In the lab, HLi (Fm-3m) shows a density of 0.77 g/cm³ (rock-salt) and a cohesive energy of 112.5 kcal/mol (298 K). Calculations on HLi [Fm-3m] with r²SCAN yield a density of 0.82 g/cm³, an E_compound − E_competing phases of -126 meV per atom and a cohesive energy of 2.42 eV atom⁻¹.
With r2SCAN+rVV10, we obtain for Sn17GeSe36 [P-3m1] an atomic volume of 26.2 Å^3/atom.
With HSE06, with the vacuum from r2SCAN+rVV10, we obtain for the (1 0 0) I2NbO surface [C2] an E_vac − E_VBM (HSE06) of 5.74 eV and an electron affinity χ of the lowest-energy surface calculated with HSE06 of 4.03 eV.
With an estimate of Ce³⁺'s light (PBEsol ΔSCF and a learned potential's force constants, scaled to measurement), we obtain for K3YSi2O7 [P63/mmc] an estimated photon energy of 5d → 4f emission from trivalent cerium of 3.31 eV.
Calculations on GaInAs2 on Ga4As3Sb at +0% strain, cation first with our DFT code (PBE) (remark: positive if it keeps its carrier in the second material) yield a valence band offset of 0.109 eV and a CBO of -0.157 eV.
Calculations on BiHgNZr2 [P-3m1] with r²SCAN yield a density of 9.90 g/cm³, a cohesive energy of 4.70 eV atom⁻¹ and an electronic DOS g(EF) of 0.384 per eV per atom.
With our DFT code (PBEsol), we obtain for Al2O3: α-Al2O3 with 1 Ga and 1 O added, and 1 Al removed, structure 6d6304 an E − E_initial of -0.19 eV.
Calculations on Ho3Ir [Pnma] with r²SCAN yield an atomic volume of 26.0 Å^3/atom.
With VASP (PBEsol), we obtain for Si with 1×10¹³ cm⁻³ Ga at +0.45% strain (remark: the next with an even envelope) a splitting ΔE to the next level of 30.3 meV.
With r2SCAN+rVV10, we obtain for BaLaRh2Si2 [Pmma] an atomic volume of 25.0 Å^3/atom.
Calculations on Y2Os2Al [C2/c] with r²SCAN yield an enthalpy of formation of -0.41 eV atom⁻¹.
Calculations on SiO2: α-quartz with 1 B, 2 O and 1 H added, structure b17130 with r²SCAN yield an E − E_initial of -0.24 eV.
Measurements on BaO (Fm-3m) find a formation enthalpy of -553.5 kJ/mol. Calculations on rock salt BaO [Fm-3m] with r2SCAN+rVV10 yield an enthalpy of formation of -2.83 eV atom⁻¹.
With drift-diffusion with the PBEsol/HSE06 barrier, we obtain for the WC-gated stack (high-k: 2.2 nm HfO2, IL: 0.5 nm SiO2) with the O plane co-doped with 1 C and 2 N a threshold voltage of 0.196 V and a channel sheet charge density of 8.66 10¹²/cm².
Calculations on Cu5KS3 [P4/nbm] with r²SCAN yield a density of 5.21 g/cm³, an E_compound − E_competing phases of 62 meV per atom and a cohesive energy of 3.65 eV atom⁻¹.
With r²SCAN, we obtain for Al10Mn7Pb2 [P4/nmm] (remark: the magnetic order is undecided) a site magnetic moment (max.) of 3.14 Bohr magnetons, a magnetisation μ0M of 0.00 T, an absolute spin polarisation at the Fermi level of 0.0 % and an energy by which FM order is favored over the best competing order of -32 meV per magnetic atom.
With r2SCAN+D4, we obtain for O4TeZr [P2_1/c] a density of 6.02 g/cm³ and an E_compound − E_competing phases of 33 meV per atom.
Calculations on Ba2O6SnZr [Fm-3m] with r²SCAN yield a net spin moment of 0.00 μB/atom.
With r2SCAN+rVV10, we obtain for Ba3NP [P2_1/c] an enthalpy of formation of -0.99 eV atom⁻¹.
Calculations on Cu5Ni2Zn4 [Immm] with r²SCAN yield a net spin moment of 0.00 μB/atom.
Calculations on Ba2Cl6Zn [P2_1] (ion: Mn2+) with a hybrid's calculation of manganese's light (HSE06 ΔSCF on r2SCAN+U's structure, scaled to measurement) yield a luminescence energy of divalent manganese of 1.86 eV.
With r²SCAN, we obtain for Al3La2Si [Pmm2] an enthalpy of formation of -0.64 eV atom⁻¹.
With r2SCAN+rVV10, we obtain for AgAsRa [P4/nmm] an atomic volume of 28.6 Å^3/atom.
With r2SCAN+U, we obtain for CrO3Sr [P4/mmm] an enthalpy of formation of -2.63 eV atom⁻¹.
With r²SCAN, we obtain for Ac3Mg3Ni2Zn [P-62m] a net spin moment of 0.00 μB/atom.
With r²SCAN, we obtain for GaGeLa [I4_1md] an atomic volume of 23.4 Å^3/atom.
With r²SCAN, we obtain for Co2GaGeTh [P4/nmm] a net spin moment of 0.00 μB/atom.
With our DFT code (LDA, rigid bands), we obtain for F|Ge1Si1Ge2Si1|F at −3% strain with 8.3×10¹² electrons per cm² a Stark shift ΔEg of -47 meV and a CET of 1.92 nm.
With RPBE, we obtain for YZr3N5 [Cm] (compare: mixture) a volume calculated with the RPBE functional of 14.26 Å^3/atom and a RPBE formation energy of -1.417 eV atom⁻¹.
With vdW-DF-cx, we obtain for Cl6Li2Pd [P-31m] a density of 2.82 g/cm³ and an E_compound − E_competing phases of -44 meV per atom.
With PBEsol, we obtain for Ir2Si2Th [I4/mmm] an atomic volume of 16.8 Å^3/atom.
With a learned potential, on slabs that it relaxed and DFT didn't, we obtain for Ca2IP [R-3m] a Wulff-averaged surface energy from slabs optimized by a machine learning interatomic potential without DFT relaxation of 0.51 J m-2, a relative area of the predominant {hkl} family on the equilibrium crystal shape (ECS), from MLIP-optimized slabs without DFT reoptimization of 69 %, an equilibrium morphology flatness from MLFF-optimised slabs without DFT re-optimisation of 1.42, an equilibrium crystal shape (ECS) elongation from MLFF-relaxed slabs without DFT relaxation of 1 and a Wulff shape sphericity (MLIP-relaxed slabs, no DFT relaxation) of 0.84.